1. F6 Rh1 Zn1 (R-3, no. 148), Mo replacing Rh, 1 in 4: DFT-r2SCAN a-axis lattice constant 4.985 Å, c 13.76 Å, ⟨d_NN⟩ (dopant site, 6-fold coordination) 1.885 Å, volumetric strain based on volume per atom 0.952 %
2. Co4 Fe1 Hf1 (F-43m, no. 216), neutral Co-on-Hf antisite, 24-atom cell: DFT-HSE06 density of states N(E) averaged over approximately E_F ± 0.4 eV 0.369 states/eV per atom, spin polarisation near the Fermi level -14.53 %, net spin magnetic moment per cell 41.56 μB, maximum local spin moment 3.439 μB
3. Ni1 Si2 Sr1 (R3m, no. 160), (11-20) facet, 9.7 Å film: DFT-HSE06 E_vac − E_F 3.4 eV
4. C2 Hf1 N1 Ti2 (I4mm, no. 107): DFT-r2SCAN a-axis lattice constant 3.136 Å, c 13.15 Å, mass density 8.018 g cm⁻³, mean NN distance 2.125 Å, minimum atomic pair distance r_min 2.077 Å
5. IrSn2 (Fm-3m), Co substituting for Sn, 1 in 16: DFT-r2SCAN density of states N(E) averaged over approximately E_F ± 0.4 eV 0.464 states/eV per atom, spin polarisation near the Fermi level -0.93 %, maximum local spin moment 2.239 μB
6. Zr8Ga4CN3 (P-3m1), neutral Zr vacancy (site 3 of 4), 48-atom cell: DFT-r2SCAN average outward displacement of the defect's nearest neighbors 0.125 Å, largest displacement of a host atom 0.129 Å
7. Al1 As5 Ga3 In3 P2 (Cm, no. 8): DFT (LDA) (remark: doubtful: it includes the strain energy of another functional's geometry) E_form -0.3 eV atom⁻¹
8. Co1 Mn1 O4 (Imma, no. 74), (110) facet, 4.0 Å film: DFT-r2SCAN (remark: doubtful) E_vac − E_CBM 5.8 eV
9. FeRh5Pt4 (P4/mmm), (101) surface, 10.7 Å film: DFT-PBEsol (remark: not the ground state) surface energy σ 2.5 J m-2
10. RhAsSe (P213): r2SCAN+D3(BJ)+SOC E_form -0.7 eV atom⁻¹
11. Ag3SbF12 (P-1), neutral F vacancy (site 1 of 6), 32-atom cell: GW (G0W0@r2SCAN) computed widest band gap in the vicinity of the Fermi level 1.339 eV, computed energy gap between occupied and unoccupied states 1.198 eV
12. Ni2 Si2 Zr1 (I4/mmm, no. 139), Pd replacing Zr, 1 in 5: r2SCAN+rVV10 (remark: doubtful: it includes the strain energy of another functional's geometry) substitutional energy 3.2 eV
13. merenskyite (palladium ditelluride), Cu replacing Pd, 1 in 9: DFT-r2SCAN a-axis lattice constant 4.063 Å, c 5.216 Å, ⟨d_NN⟩ (dopant site, 6-fold coordination) 2.719 Å, volumetric strain based on volume per atom -0.445 %
14. In3GaAs4 (Amm2), Ge substituting for Ga, 1 in 4: DFT-r2SCAN (remark: doubtful) substitutional energy 1.3 eV
15. Cd2 Te3 Zn1 (Cmc21, no. 36): DFT-HSE06 hole effective mass (harmonic mean over directions) 0.275 m_e
16. BaSrCrO4 (P21/m), (010) surface, 11.5 Å film: HISS valence band maximum below the vacuum level 5.7 eV
17. Ba1 Cu2 In1 S4 (I-42m, no. 121): DFT-PBEsol (remark: doubtful: the average over energy may be far from the value at the Fermi level itself, and can even change the other way) density of states N(E) averaged over approximately E_F ± 0.4 eV 0.325 states/eV per atom
18. orthorhombic perovskite bismuth indate (Pna21, no. 33), (010) facet, 11.3 Å film: HSEsol computed band gap 3.7 eV
19. S1 Sn2 Te1 (Pmc21, no. 26), (010) facet, 4.6 Å film: DFT-HSE06 E_vac − E_CBM 3.8 eV
20. Ta3MoN4 (P2/m), (110) surface, 7.5 Å film: DFT-r2SCAN computed band gap 0.0 eV
21. Mg5Cu (P-62m), (10-10) surface, 4.6 Å film: TM (remark: doubtful: it includes the strain energy of another functional's geometry) surface energy σ 1.0 J m-2
22. Mo1 N3 Nb2 (P-6m2, no. 187), O replacing N (site 2 of 3), 1 in 24: DFT-r2SCAN density of states N(E) averaged over approximately E_F ± 0.4 eV 0.434 states/eV per atom
23. Cd1 S2 Zn1 (Pmn21, no. 31), (110) facet, 13.7 Å film: N12-SX computed smallest direct gap 2.880 eV
24. Nb1 Ni8, (100)-cut slab, about 11 Å thick ({110} on the underlying cubic axes), with Co for the outermost Ni: DFT-HSE06 computed band gap 0.0 eV
25. Cu2 La1, (110)-cut slab, about 13 Å thick, with Au for the outermost Cu: DFT-HSE06 density of states N(E) averaged over approximately E_F ± 0.2 eV 0.535 states/eV per atom
26. Ru4 Sc3 V1 (R-3m, no. 166), W replacing vanadium, 1 in 4: DFT-HSE06 density of states N(E) averaged over approximately E_F ± 0.4 eV 0.381 states/eV per atom
27. Al1 Ga1 In6 N8 (Pm, no. 6): DFT-HSE06 computed widest band gap in the vicinity of the Fermi level 1.160 eV, computed energy gap between occupied and unoccupied states 1.160 eV
28. Mn3 O8 Te1 (P2, no. 3): DFT-HSE06 density of states N(E) averaged over approximately E_F ± 0.4 eV 0.051 states/eV per atom, spin polarisation near the Fermi level 100 %, maximum local spin moment 3.538 μB
29. AgGaSTe (Cc), (010) surface, 8.4 Å film: DFT-PBEsol surface energy σ 0.3 J m-2
30. Cl6 Hg1 In1 Tl1 (P312, no. 149): SevenNet-l3i5 (machine-learned potential) compression modulus 18 GPa
31. B2 Bi1 F1 O4 (P32, no. 145), Zn replacing B (next to 1 F and 3 O), 1 in 6: DFT-HSE06 computed widest band gap in the vicinity of the Fermi level 3.311 eV, computed energy gap between occupied and unoccupied states 1.770 eV, net spin magnetic moment per cell 1 μB, maximum local spin moment 0.569 μB; vs expt.: undoped B2 Bi1 F1 O4 (P32): band gap = 4.43 eV (powder, 295 K, UV-Vis diffuse reflectance)
32. La3Rh2AgIn3 (P-62m), (10-10) surface, 6.5 Å film: DFT-r2SCAN E_vac − E_F 2.7 eV